DFT results

| compound | symmetry | system | theory | remark | result | experiment |
|---|---|---|---|---|---|---|
| Ta2VO6 | P42/mnm | Rh substituting for V, 1 in 4 | PBEsol | not the ground state; doubtful | energy of substitution 3.57 eV | - |
| HfO₆Sr₂Zr | I4/m | - | PBEsol | - | me* 0.67 m_0 | - |
| Au₃Li | Pm-3m | (111) facet, 9.2 Å film | PBEsol | - | mean nearest-neighbour (NN) spacing 2.795 Å; distance between the top and bottom atomic planes of the slab 7.333 Å; shortest interatomic distance 2.771 Å | - |
| AlO₄Ta | C2/m | (110) facet, 7.2 Å film | PET-OMat-S (machine-learned potential) | - | E_surf 0.74 J m-2 | - |
| AlN₃Sc₂ | I4/mmm | (001) facet, 6.5 Å film | r2SCAN | - | theoretical band gap 1.20 eV | - |
| cubic PdSe₂ | - | Au on the Pd site (Au_Pd), 1 in 8 | PBE | - | density of states within about 0.4 eV of the Fermi energy 0.570 states/eV per atom | - |
| BiO₆Sc₃ | R3 | - | PBEsol | - | lattice parameter along the a axis 5.499 Å; c-axis length 14.35 Å | - |
| WMo2S6 | - | neutral W-on-Mo antisite in a sheet, 36-atom cell | HSE06 | - | electron affinity 3.93 eV | - |
| La₃O₆Y | R-3 | - | revPBE | doubtful: it includes the strain energy of another functional's geometry | formation energy from the elements -3.33 eV per atom | - |
| NZr | P6₃/mmc | (10-10) facet, 11.0 Å film | WC | - | theoretical band gap 0.00 eV | bulk NZr (Fm-3m): band gap = 0 eV (a metal, no gap) |
| La3Al11 | C2/m | Ge substituting for Al (12-fold site), 1 in 22 | PET-OMAD-S (machine-learned potential) | - | energy of substitution -0.35 eV | - |
| Ag₃Cu₃In₂ | Pmm2 | Mg on the In site (Mg_In) (next to 4 Ag, 2 Cu and 6 In), 25% Mg | PBEsol | - | density of states within about 0.4 eV of the Fermi energy 0.280 states/eV per atom | - |